When Cs4BaI6 (#167) is calculated with r2SCAN+rVV10, the bulk modulus is 11 GPa.
We ran HSE06 on ordered Zr0.75Ti0.25O2 (#121) and found that its enthalpy of formation is -3.47 eV per atom.
We ran HSE06 on Sr3Ga2O6 (#14) and found that its enthalpy of formation is -2.46 eV per atom.
We ran G0W0 with spin-orbit coupling on cubic CsCaBr3 and found that its calculated band gap is 7.15 eV.
When the Ti4TaAl3(411) surface (#140) is calculated with r2SCAN, the surface energy σ is 2.04 J m-2.
We ran HSE06 on Y6IrO12 (#148) and found that its calculated band gap is 2.20 eV.
When GeSi2S6 (C2/c) is calculated with r2SCANh, the net magnetization is 0.00 μB per atom.
We ran r2SCAN+rVV10 on α-La2S3 and found that its static relative permittivity is 18.5. Experiment gives La2S3 (γ, Th3P4-defect structure, I-43d) a static permittivity of 17.2.
When Hf6FePb2 (#189) is calculated with r2SCAN, the bulk modulus is 115 GPa.
We ran HSE06 on CaSnSiO5 (#15) and found that its calculated band gap is 5.33 eV.
When the Sm2Ir2Ga(001) surface (#71) is calculated with r2SCAN, the E_vac − EF is 2.44 eV.
We ran RPBE on BaAu2Zn3 (#12) (compare: structure) and found that its RPBE equilibrium volume is 23.45 A^3/atom and its energy of formation E_f at the RPBE level is -0.424 eV per atom.
We ran r2SCAN on the CuAl3P2Se2(001) surface (#115) and found that its ionisation energy is 6.08 eV.
When B2 RhZn is calculated with MS2, the enthalpy of formation is -0.40 eV per atom.
When spinel Sn3N4 (#227) is calculated with HSE06, the calculated lowest direct bandgap is 1.64 eV and the calculated Eg^SOC is 1.64 eV. When it is measured, the band gap is 1.6 eV (powder, soft X-ray absorption and emission spectroscopy) and the band gap is 1.6 eV (γ, spinel, direct, approximate).
When Lu2GeTe (R-3m) is calculated with r2SCAN+rVV10, the enthalpy of formation is -1.27 eV per atom.
We ran r2SCAN+rVV10 on K2NiF4-type K2ZnF4 and found that its average electron effective mass is 0.53 m_0.
When Y15ScZr16O56 (#166) is calculated with r2SCAN, the net magnetization is 0.00 μB per atom.
We ran r2SCAN+rVV10 on Ga(NH3)3F3 (P21/c) and found that its shear modulus of elasticity is 18 GPa and its E is 47 GPa.
When Hf6C2N3 (#162) is calculated with PBEsol, the enthalpy of formation is -1.37 eV per atom.
We ran r2SCAN on La2MgNiO6 (#148) and found that its net magnetization is 0.00 μB per atom.
When BaTe3 (#113) is calculated with r2SCAN, the calculated band gap is 1.13 eV.
When the AgMg2GaTe4(101) surface (#121) is calculated with r2SCAN, the surface energy σ is 0.40 J m-2.
When ordered HfSe1.5S1.5 (#6) is calculated with r2SCAN+rVV10, the enthalpy of formation is -1.25 eV per atom.